DFT results

At the PET-MAD-S 1.6 (machine-learned potential) level, BaSrIrGa (R3m, #160) shows a V/N of 35 Å³ per atom.
At the OFR2 level, TiTa₂Nb₃ (P4/mmm, #123) shows a V/N of 18 Å³ per atom.
At the PET-OMat-S (machine-learned potential) level, TlInBi₂S₄ (R3̄m, #166) (1:1 superlattice) shows a V/N of 27 Å³ per atom.
At the PET-OMAD-S (machine-learned potential) level, orthorhombic NiGe (Pnma) (-1% uniaxial strain along [001]) shows a V/N of 13 Å³ per atom. In experiments on unstrained NiGe (Pnma), the volume is 13.40 Å³/atom (diffraction).
According to DFT-r2SCAN, ordered Rb₀.₅Li₀.₅Br (R3̄m, #166) has a V/N of 30 Å³ per atom. As measured, Rb0.5Li0.5Br (Cmcm) has a volume of 31.56 Å³/atom (diffraction).
According to DFT-r2SCAN, YPd₃P (I4mm, #107) has a V/N of 17 Å³ per atom.
At the DFT-r2SCAN level, LaAuSi (Pmmm, #47) shows a V/N of 23 Å³ per atom.
At the DFT-r2SCAN level, LiCu₂VSe₃S (Cm, #8) shows a V/N of 23 Å³ per atom.
At the LAK level, ScTa₅ (P6̄2m, #189) shows a V/N of 20 Å³ per atom.
According to r2SCAN+rVV10, Al₂Se₅ (C2/m, #12) has a V/N of 25 Å³ per atom.
According to PET-MAD-S 1.6 (machine-learned potential), Ba₃PdO₄ (I4/mmm, #139) has a V/N of 18 Å³ per atom.
According to PET-MAD-S 1.6 (machine-learned potential), MgAg₂GeSe₄ (I4̄, #82) has a V/N of 26 Å³ per atom.
At the DFT-r2SCAN level, Mg₄InGaBi₂N₈ (Pm, #6) shows a V/N of 14 Å³ per atom.
According to DFT-r2SCAN, Ga₃Al₄P₆Sb (R3m, #160) has a V/N of 22 Å³ per atom.
At the DFT-PBEsol level, MgCdZnSe₃ (Imm2, #44) shows a V/N of 25 Å³ per atom.
According to DFT-PBEsol, TiRh2 (Cmmm) has a V/N of 14 Å³ per atom.
At the DFT (LDA) level, ordered MgSe₀.₄Te₀.₆ (I4̄m2, #119) ([001] axis strained uniaxially by +0.8%) shows a V/N of 30 Å³ per atom.
At the DFT (LDA) level, ZrSHCl (R3m, #160) ([11̄00] axis strained uniaxially by -1.2%) shows a V/N of 16 Å³ per atom.
At the SevenNet-0 (machine-learned potential) level, NdRuSi₃ (I4mm, #107) shows a V/N of 18 Å³ per atom.
According to DFT-PBEsol, rocksalt aluminum nitride (ε_biax = -1.2% in the (001) plane) has a V/N of 8 Å³ per atom. As measured, unstrained AlN (P63mc) has a volume of 10.43 Å³/atom (diffraction).
At the optB88-vdW level, Cs₂WO₂F₄ (C2/m, #12) shows a V/N of 19 Å³ per atom.
At the HSE06+D3 level, Cu₂ZrCl₆ (R3̄, #148) shows a V/N of 24 Å³ per atom.
At the DFT-r2SCAN level, BaNiSn₂ (R3̄m, #166) shows a V/N of 27 Å³ per atom.
At the PET-OMat-S (machine-learned potential) level, ScZrAl (I4mm, #107) shows a V/N of 21 Å³ per atom.